First-principles data

A (100) slab of ThCu2Si2 (#129) (d_slab = 8.2 Å) was studied in DFT-PBEsol, where its vacuum work function equals 4.12 eV.
Within DFT-PBEsol, Ge substituting for As (next to 3 Al and 1 In) in InAl2As3 (C222) (1 in 12) is found to have a substitution energy E_sub of 1.54 eV.
P substituting for As in InGaAsSb (P3m1) (1 in 9) was studied in DFT (LDA), where its substitution energy E_sub equals 0.13 eV.
Experiment gives bulk CdSnO3 (ilmenite, R-3) a band gap of 3.07 eV. A (0001) slab of ilmenite cadmium metastannate (#148) (d_slab = 15.0 Å) was studied in DFT-PBE, where its calculated VBM–CBM gap equals 1.46 eV.
Within DFT-PBEsol, germanium incorporated on the gallium sublattice in In2GaTe2Se (#156) (1/4 substitution) is found to have a density of states within about 0.4 eV of the Fermi energy of 0.407 states/eV per atom.
In the lab, Sn (Fd-3m) shows a volume of 34.19 Å³/atom (diffraction). α-elemental tin (#227) was studied in DFT-PBEsol, where its average volume per atom equals 35.4 Å3/atom.
CsRbLiInCl6 (#216) was studied in DFT-PBEsol, where its lattice parameter a equals 10.16 Å.
Within PBE0, HfZrTi2O8 (#6) is found to have a calculated VBM–CBM gap of 5.12 eV.
Within DFT-PBE, the (111) surface of diamond-cubic Ge (Fd-3m) (19.7 Å film, hydrogen-capped) (remark: doubtful: the gap is so narrow that the bands may be crossed or inverted) is found to have a calculated VBM–CBM gap of 0.11 eV.
Within MACE-MPA-0 (machine-learned potential), a neutral hafnium vacancy defect in zinc blende hafnium(IV) carbide (32-atom supercell, Hf-rich conditions) is found to have a defect formation enthalpy ΔHf of 6.58 eV.
Within DFT-PBEsol, vanadium incorporated on the titanium sublattice in HfZrTiN3 (#156) (+3% biaxial strain in the (0001) plane, 1/4 doping) is found to have a substitution energy E_sub of 1.66 eV.
Within DFT-PBE, a (100) slab of SrAgSeF (#129) (d_slab = 8.4 Å) is found to have an electron affinity of 2.94 eV.